DFT results

r2SCAN meta-GGA run on Al4Ge2NiY2 (space group I4/mmm, tetragonal), (110) biaxial strain, ε = -3.6% finished: cell parameter a = 4.094 Å, length of lattice vector c = 18.61 Å, density ρ = 5.221 g cm⁻³, mean nearest-neighbor separation = 2.564 Å, distance from aluminum to the closest atom in its first coordination shell = 2.406 Å, d_max from Al to its first coordination shell = 3.008 Å; vs lab value: unstrained Al4Ge2NiY2 (I4/mmm): a = 4.137 Å (polycrystal, powder XRD)
HSE06+D3 run on CH4N2O (space group Pnma, orthorhombic), external pressure of 6 GPa finished: cell parameter a = 6.499 Å, length of lattice vector c = 4.561 Å, density ρ = 1.895 g cm⁻³, mean nearest-neighbor separation = 1.074 Å, distance from carbon to the closest atom in its first coordination shell = 1.262 Å, d_max from C to its first coordination shell = 1.335 Å
r2SCAN meta-GGA run on Fe2Ge3La2Si (space group Pm, monoclinic) finished: cell parameter a = 4.424 Å, b lattice parameter = 4.222 Å, length of lattice vector c = 8.316 Å, density ρ = 7.011 g cm⁻³, mean nearest-neighbor separation = 2.503 Å
HSE06 hybrid DFT run on Al5As4In2P3 (space group R3m, rhombohedral) finished: cell parameter a = 4.033 Å, length of lattice vector c = 69.37 Å, density ρ = 3.859 g cm⁻³, mean nearest-neighbor separation = 2.451 Å, distance from aluminum to the closest atom in its first coordination shell = 2.372 Å, d_max from Al to its first coordination shell = 2.467 Å
r2SCAN meta-GGA run on NbTaW6 (space group Cmmm, orthorhombic) finished: cell parameter a = 6.393 Å, b lattice parameter = 9.035 Å, length of lattice vector c = 4.520 Å, density ρ = 17.51 g cm⁻³, mean nearest-neighbor separation = 2.764 Å
r2SCAN+D3(BJ) run on CF3I (space group Cmce, orthorhombic), external pressure of 0.5 GPa finished: cell parameter a = 6.937 Å, b lattice parameter = 5.699 Å, length of lattice vector c = 19.48 Å, density ρ = 3.379 g cm⁻³, mean nearest-neighbor separation = 1.496 Å, distance from carbon to the closest atom in its first coordination shell = 1.328 Å; vs lab value: CF3I (Cmce): a = 7.535, b = 5.849, c = 19.323 Å (130 K, high-resolution neutron powder diffraction, on the paper's own axes)
r2SCAN meta-GGA run on GaN5Sc2Y2 (space group R-3m, rhombohedral) finished: cell parameter a = 3.276 Å, length of lattice vector c = 39.57 Å, density ρ = 5.519 g cm⁻³, mean nearest-neighbor separation = 2.292 Å
r2SCAN meta-GGA run on AgLiNi4Zr4 (space group P4/m, tetragonal) finished: cell parameter a = 7.183 Å, length of lattice vector c = 3.214 Å, density ρ = 7.155 g cm⁻³, mean nearest-neighbor separation = 2.659 Å